{"compound": "Hg2Zn2S3Se", "space_group": "P3m1", "system": "+2.4% biaxial strain in the (11-20) plane", "method": "DFT (PBE)", "a [Å]": 4.127, "c-axis length [Å]": 27.70, "ρ_calc [g/cc]": 5.888, "⟨d_NN⟩ [Å]": 2.468, "shortest Zn–X distance (X in the first shell) [Å]": 2.364, "maximum first-shell bond length around zinc [Å]": 2.530}
{"compound": "HfLa2N2Se2", "space_group": "P-6m2, no. 187", "method": "DFT (r2SCAN)", "atomic volume [Å³/atom]": 21.3}
{"compound": "Zr2CN", "space_group": "R-3m, no. 166", "system": "uniaxial ε_[11-20] = -2.25%, ε_⊥ = 0", "method": "DFT (PBEsol)", "⟨d_NN⟩ [Å]": 2.281, "shortest Zr–X distance (X in the first shell) [Å]": 2.279, "maximum first-shell bond length around zirconium [Å]": 2.317}
{"compound": "Sc3BN4", "space_group": "Pm", "system": "at 6 GPa", "method": "MACE-MPA-0 (machine-learned potential)", "atomic volume [Å³/atom]": 11.8}
{"compound": "BC2N", "space_group": "P222_1, no. 17", "method": "PET-MAD-S 1.6 (machine-learned potential)", "atomic volume [Å³/atom]": 5.9}
{"compound": "AlIn2As3", "space_group": "Pm, no. 6", "system": "-2.4% axial strain in the [100] direction", "method": "DFT (r2SCAN)", "harmonic average of the effective mass of holes over crystal directions [m_e]": 0.155, "E(ε) − E(0) [meV atom⁻¹]": 4.283, "axial stress under uniaxial loading (tensile positive) [GPa]": -2.117}
{"compound": "TaMoSe4", "system": "sheet, -2.4% biaxial strain in its plane", "method": "DFT (PBE)", "density of states within about 0.2 eV of the Fermi energy [states/eV per atom]": 0.641}
{"compound": "TaW3", "space_group": "P2/m", "method": "DFT (PBEsol)", "density of states within about 0.2 eV of the Fermi energy [states/eV per atom]": 0.350, "average Fermi velocity [10⁵ m/s]": 7.523}
{"compound": "Au6AgRbS4", "space_group": "Cm, no. 8", "method": "DFT (PBE)", "remark": "doubtful", "lattice parameter b [Å]": 4.493}
{"compound": "V3Ta2CN4", "space_group": "P3m1, no. 156", "method": "DFT (PBEsol)", "density of states within about 0.2 eV of the Fermi energy [states/eV per atom]": 0.377}
{"compound": "LN", "space_group": "R3m, no. 160", "method": "GW (G₀W₀@PBE)", "remark": "doubtful: differences from other cells or methods may come from unequal k-meshes, smearings or other settings", "computed minimum vertical band gap [eV]": 5.354, "observed": "LiNbO3 (R3c): smallest direct gap 3.8 eV (single crystal, optical absorption)"}
{"compound": "rock-salt aluminum nitride", "method": "PBE+D2", "remark": "without LO-TO splitting", "highest-frequency Γ mode without LO–TO splitting [cm-1]": 461, "observed": "AlN (F-43m): highest zone-centre phonon 646 cm⁻¹ (film, infrared spectroscopic ellipsometry)"}